DFT results

- TaVMoRu (P4mm): DFT-r2SCAN (remark: without LO-TO splitting) maximum zone-center phonon frequency (no LO-TO splitting) 314 cm^-1
- Ge2STeSe2 (Cm, no. 8): r2SCAN+D3(BJ) V/N 30.6 Å^3/atom
- RbNa2SbO4 (I-42m): r2SCAN+D3(BJ) lowest Γ-point phonon frequency excluding acoustic modes (imaginary reported as negative) 110.5 cm^-1, mean clamped-ion dielectric constant 2.728, mean long-wavelength refractive index 1.652, birefringence (ne − no) 0.017
- In3Ga5N8 (P3m1, no. 156): DFT-PBEsol (remark: without LO-TO splitting) maximum zone-center phonon frequency (no LO-TO splitting) 706 cm^-1
- BaIrCuZn (R3m, no. 160): DFT-r2SCAN ΔEf -0.23 eV/atom
- LaScPd2 (P4/mmm, no. 123): DFT-PBEsol bulk elastic modulus 96 GPa
- InAl4N5 (Imm2, no. 44), biaxially strained by -3% in the (001) plane, cell otherwise fixed: PET-MAD-S 1.6 (machine-learned potential) strain energy per atom 28.55 meV per atom, mean in-plane stress (negative in compression) -14.29 GPa
- In3GaNSb3 (Pm): DFT (LDA) D(E) averaged from about 0.2 eV below to about 0.2 eV above EF 0.303 states/eV per atom
- GdGa3O6 (R3, no. 146), uniaxially strained by -2.4% along [0001]: PBEsol+SOC largest on-site spin moment 6.738 μB, maximum magnitude of the site-projected orbital moment 0.017 μB
- Sr2Rh3Sn (R-3m): r2SCAN+D3(BJ)-ATM+SOC D(E) averaged from about 0.2 eV below to about 0.2 eV above EF 0.536 states/eV per atom
- Cs2CuAuBr6 (I4/mmm, no. 139): SOGGA11 V/N 53.5 Å^3/atom
- PbRuTeO6 (P312, no. 149), at a pressure of 5 GPa: DFT-r2SCAN (remark: without LO-TO splitting) maximum zone-center phonon frequency (no LO-TO splitting) 675 cm^-1
- zinc-blende MgSe (F-43m), +1.6% biaxial strain in the (001) plane: DFT-r2SCAN strain energy per atom 1.881 meV per atom, mean in-plane stress (negative in compression) 0.714 GPa
- GeSi5 (Imm2, no. 44), uniaxially strained by -1.5% along [010]: DFT-r2SCAN lowest Γ-point phonon frequency excluding acoustic modes (imaginary reported as negative) 123.4 cm^-1, Tr(κL)/3 at 300 K 65.22 W/(m K), mean phonon thermal conductivity κph at 300 K, excluding phonon-isotope scattering 72.26 W/(m K)
- MgGa2SiO6 (I4/m): DFT-HSE06 (remark: doubtful: it includes the strain energy of another functional's geometry) ΔEf -1.91 eV/atom
- Sr3LaFe4C4 (I4mm), on the lattice of Ca3LaFe4C4: HISS theoretical band gap Eg 0.00 eV
- FrKBr2 (R-3m, no. 166): DFT-PBEsol hole eff. mass (directional harmonic avg.) 1.240 mₑ, Voigt–Reuss–Hill shear modulus 6.37 GPa, isotropic Young's modulus in the Voigt–Reuss–Hill (VRH) scheme 16.48 GPa, elastic stiffness constant C11 20.49 GPa, elastic stiffness constant C12 7.53 GPa
- wurtzite zinc sulfide (P6_3mc, no. 186), (10-10) plane strained biaxially by +1%: DFT-PBEsol V/N 19.5 Å^3/atom [experimental value: unstrained ZnS (P63mc): volume = 19.81 Å³/atom (diffraction)]
- AlNiP (P6_3/mmc, no. 194), constrained to the MgNiP lattice: DFT-r2SCAN D(E) averaged from about 0.2 eV below to about 0.2 eV above EF 0.473 states/eV per atom, largest on-site spin moment 0.002 μB
- TeO2 (tellurium dioxide) (C2, no. 5): optPBE-vdW theoretical band gap Eg 2.94 eV [experimental value: TeO2 (P41212): optical gap = 3.69 eV (from a Tauc plot for an indirect gap, at room temperature, by diffuse reflectance, on a powder)]
- CaPtLi2 (P4/mmm, no. 123): DFT-HSE06 V/N 19.6 Å^3/atom
- NaBa2TaO5 (Immm, no. 71): DFT (LDA) theoretical Eg (direct) 2.803 eV
- Ti3Cu4Sn2 (P-62m, no. 189): r2SCAN+SOC ΔEf -0.14 eV/atom
- Tl2NaRhF6 (Fm-3m, no. 225): DFT-PBEsol (remark: doubtful) hole eff. mass (directional harmonic avg.) 7.763 mₑ
- LaNi4Zn (Cmmm, no. 65), constrained to the LaPd4Zn lattice: DFT (LDA) D(E) averaged from about 0.2 eV below to about 0.2 eV above EF 0.795 states/eV per atom
- Al2CTe (I-42d, no. 122): PET-OMat-S (machine-learned potential) bulk elastic modulus 88 GPa
- L12 Pd3Sn (Pm-3m, no. 221), (111) plane strained biaxially by -0.75%: DFT-HSE06 theoretical band gap Eg 0.00 eV
- Cs2OsO2Br4 (C2/m, no. 12): DFT-r2SCAN crystal density 4.505 g/cc, average nearest-neighbor distance ⟨dNN⟩ 2.440 angstrom, cell parameter a 12.71 angstrom, length of lattice vector b 7.628 angstrom, unit-cell edge length c 7.624 angstrom, conventional-cell β 126.3 degrees
- Sc3CoIn2 (P4/mmm), -1.2% biaxial strain in the (110) plane: DFT-PBEsol (remark: doubtful) D(E) averaged from about 0.2 eV below to about 0.2 eV above EF 0.515 states/eV per atom
- Rb4Pd2AsP3 (Pm, no. 6): DFT-PBEsol V/N 28.5 Å^3/atom
- NaTlFe2Te4 (C2, no. 5): DFT-PBEsol net magnetization 0.00 μB/atom
- Cu4SnSb (P4/mmm, no. 123), constrained to the Ag4SnSb lattice: MS-PBEl D(E) averaged from about 0.2 eV below to about 0.2 eV above EF 0.408 states/eV per atom